Calculated properties

As measured, BN (hexagonal, P63/mmc) has a band gap of 6.4 eV (approximate). With HSE12, we obtain for w-BN (P6₃mc, No. 186) a theoretical electronic band gap of 6.94 eV.

With HISS, we obtain for HfZr₃N₄ (Pm3̄m, No. 221) a theoretical electronic band gap of 0.00 eV.

Calculations on Na2ZnCl4 (Cmmm) with GW (G0W0 from HSE06) yield a theoretical electronic band gap of 7.37 eV.

Measurements on unstrained CdS (sphalerite, F-43m) find a band gap of 2.42 eV (298 K). Calculations on zinc-blende CdS (F-43m) (+3% biaxial strain in the (111) plane) with TASK yield a theoretical electronic band gap of 2.33 eV.

With hybrid DFT (HSE06), we obtain for TaIr2In (I4/mmm) a theoretical electronic band gap of 0.00 eV.

With DFT (r2SCAN), we obtain for Ta₂Se₃ (P2₁/m, No. 11) ((100) plane strained biaxially by -1.2%) a theoretical electronic band gap of 0.00 eV.

Experimentally, unstrained LiInO2 (tetragonal, I41/amd) has a band gap of 4.0 eV (powder, UV-vis diffuse reflectance). With hybrid DFT (HSE06), we obtain for LiInO₂ (P3m1, No. 156) (cell parameters taken from LiTlO₂) a theoretical electronic band gap of 3.45 eV.

Calculations on CaHOF (Pmn2₁, No. 31) with HISS yield a theoretical electronic band gap of 7.94 eV.

With rVV10, we obtain for As₄Se₇ (P1̄, No. 2) a theoretical electronic band gap of 0.00 eV.

Calculations on PdHgF₆ (R3̄, No. 148) (cell parameters taken from NiHgF₆) with DFT (r2SCAN) yield a theoretical electronic band gap of 2.21 eV.

Calculations on PbZn₃Te₄ (R3m, No. 160) with hybrid DFT (HSE06) yield a theoretical electronic band gap of 1.25 eV.

With hybrid DFT (HSE06), we obtain for V₂TaSn (Cmcm, No. 63) (under biaxial strain of -2.25% in the (001) plane, other dimensions fixed) a theoretical electronic band gap of 0.00 eV.

Calculations on SrCaBi₂O₆ (R3, No. 146) ((101̄0) plane strained biaxially by -0.75%) with hybrid DFT (HSE06) yield a theoretical electronic band gap of 3.45 eV.

Calculations on Zr4AuSnC2 (P-6m2) with hybrid DFT (HSE06) yield a theoretical electronic band gap of 0.00 eV.

With DFT (r2SCAN), we obtain for Al₃GaP₂As₂ (Amm2, No. 38) (-0.8% axial strain in the [100] direction) a theoretical electronic band gap of 1.51 eV.

With RS-DDH, we obtain for CsAuMgTe₂ (Cmme, No. 67) a theoretical electronic band gap of 3.28 eV.